Calculated properties

CdPb<sub>4</sub>Te<sub>5</sub> (#139)
functional: GFN1-xTB (tight binding)
mean atomic volume: 30.0 Å³/atom

ZnAu<sub>2</sub>SiS<sub>2</sub>Te<sub>2</sub> (#5)
functional: rSCAN
computed energy gap: 1.54 eV

Cs2UO2Cl4 (C2/m)
functional: HSE06+BSE
remark: doubtful
binding energy of the first direct exciton: 2.771 eV
optical gap (lowest bright exciton): 2.796 eV

Sn<sub>3</sub>Fe<sub>2</sub>V (#65)
functional: PET-OMat-S (machine-learned potential)
mean atomic volume: 18.8 Å³/atom

ZrU<sub>2</sub> (#191)
functional: PBEsol
mean atomic volume: 19.7 Å³/atom

Co<sub>5</sub>Y<sub>2</sub>P<sub>2</sub> (#123)
functional: MS-PBEl
remark: doubtful: it includes the strain energy of another functional's geometry
ΔH<sub>f</sub>: -0.51 eV atom⁻¹

GeSi5 (P-3m1), -2% uniaxial strain along [0001]
functional: Tersoff (force field)
softest optical mode frequency at q = 0 (negative if unstable): 62.04 1/cm

SrV2O4 (Cmcm)
functional: PET-OMat-S (machine-learned potential)
softest optical mode frequency at q = 0 (negative if unstable): -210.6 1/cm

TaPt (Pm-3m)
functional: RPA@r²SCAN
ΔH<sub>f</sub>: -0.30 eV atom⁻¹

Cr3Au5 (Cmmm), at 6 GPa
functional: PBEsol
remark: not the ground state
a-axis lattice constant: 7.088 angstrom
b-axis lattice constant: 8.373 angstrom
unit cell dimension c: 4.230 angstrom
ρ: 15.09 g/cm³
mean nearest-neighbour (NN) spacing: 2.703 angstrom
shortest Cr nearest-neighbour distance: 2.638 angstrom

Al<sub>5</sub>Cu<sub>3</sub>NiIr (#99)
functional: MACE-MPA-0 (machine-learned potential)
Hill-averaged shear modulus G<sub>H</sub>: 53.23 GPa
VRH-averaged elastic modulus E: 143.3 GPa
C<sub>11</sub>: 186.2 GPa
C<sub>12</sub>: 138.5 GPa
C<sub>13</sub>: 138.4 GPa
C<sub>33</sub>: 190.5 GPa

CsCl-type CdO
functional: PBEsol+SOC
DOS within ~0.2 eV of E<sub>F</sub>: 0.294 states/eV per atom
mean carrier speed at the Fermi energy: 1.572 10⁵ m/s

Sc<sub>2</sub>ZnGeN<sub>4</sub> (#121)
functional: HSE06
computed lowest direct band-gap energy E<sub>dir</sub>: 4.073 eV

USbAsO6, sheet, +3% biaxial strain in its plane
functional: r²SCAN
remark: doubtful
electron affinity (EA): 4.39 eV

YPd2Sb (P63/mmc)
functional: HSE06
DOS within ~0.2 eV of E<sub>F</sub>: 0.429 states/eV per atom

Ag<sub>3</sub>Zr (#221), cell parameters taken from VAg<sub>3</sub>
functional: TM
DOS within ~0.2 eV of E<sub>F</sub>: 1.395 states/eV per atom
mean carrier speed at the Fermi energy: 2.561 10⁵ m/s

In<sub>2</sub>Ca (#194), +1.5% isotropic strain within the (11-20) plane
functional: r²SCAN
DOS within ~0.2 eV of E<sub>F</sub>: 0.131 states/eV per atom
strain energy E<sub>s</sub>: 3.063 meV/atom
average in-plane normal stress (+ tensile, − compressive): 1.228 GPa

Bi<sub>2</sub>PbS<sub>4</sub> (#166)
functional: HSE06
remark: doubtful: it includes the strain energy of another functional's geometry
ΔH<sub>f</sub>: -0.38 eV atom⁻¹

Ag<sub>7</sub>Ni (#139)
functional: MACE-MPA-0 (machine-learned potential)
mean atomic volume: 17.1 Å³/atom

TiZrO<sub>4</sub> (#119)
functional: evGW@r²SCAN
computed lowest direct band-gap energy E<sub>dir</sub>: 5.167 eV
measured: TiZrO4 (alloy, Pbcn): band gap = 3.65 eV (diffuse reflectance at room temperature)

Al<sub>2</sub>Mg<sub>3</sub>P<sub>4</sub> (#15), at 3 GPa
functional: HSE06
strong-absorption edge at α = 10 × 10⁴ cm⁻¹: 3.416 eV
R(589 nm): 25.84 %
589 nm refractive index: 3.068
optical extinction coefficient at a wavelength of 589 nm: 0.000
193 nm refractive index: 1.938
optical extinction coefficient at a wavelength of 193 nm: 2.916

BiCoO (#166)
functional: r²SCAN
ρ: 9.350 g/cm³
mean nearest-neighbour (NN) spacing: 2.353 angstrom
a-axis lattice constant: 3.364 angstrom
unit cell dimension c: 30.86 angstrom
average distance from the Co site to its 4 nearest neighbors: 2.002 angstrom

Pb5HgSe6 (C2/m), -1.5% biaxial strain in the (001) plane
functional: HSE06
mean atomic volume: 28.1 Å³/atom

wolframite-type MoMgO<sub>4</sub>
functional: AM05
remark: doubtful: it includes the strain energy of another functional's geometry
ΔH<sub>f</sub>: -2.25 eV atom⁻¹
measured: MoMgO4 (C2/m): formation enthalpy = -341.2 kcal/mol (298 K, EMF)

PbCdS2 (P4/mmm)
functional: PET-MAD-S 1.6 (machine-learned potential)
ΔH<sub>f</sub>: -0.65 eV atom⁻¹

PtRbO<sub>6</sub>I (#149)
functional: TPSSh
computed lowest direct band-gap energy E<sub>dir</sub>: 3.188 eV

HfSrP<sub>2</sub>O<sub>8</sub> (#147)
functional: MACE-MPA-0 (machine-learned potential)
ΔH<sub>f</sub>: -3.02 eV atom⁻¹

H<sub>5</sub>NCl<sub>2</sub> (#44), +5.4% shear, axes [010] and [001]
functional: rev-vdW-DF2
strain energy E<sub>s</sub>: 0.339 meV/atom
shearing stress (τ): 0.142 GPa

Ga<sub>4</sub>Pd<sub>2</sub>Cu<sub>2</sub>Y<sub>3</sub> (#8)
functional: PBEsol
DOS within ~0.4 eV of E<sub>F</sub>: 0.593 states/eV per atom

FrRb2NbTe4 (I-42m)
functional: DSH
computed lowest direct band-gap energy E<sub>dir</sub>: 2.564 eV

Zn<sub>2</sub>CuAu (#59), -1.6% isotropic strain within the (001) plane
functional: vdW-DF3-opt1
mean atomic volume: 13.8 Å³/atom
measured: unstrained Zn2CuAu (Fm-3m): volume = 14.38 Å³/atom (diffraction)

Ta (Im-3m)
functional: vdW-DF2
DOS within ~0.2 eV of E<sub>F</sub>: 1.476 states/eV per atom
mean carrier speed at the Fermi energy: 5.535 10⁵ m/s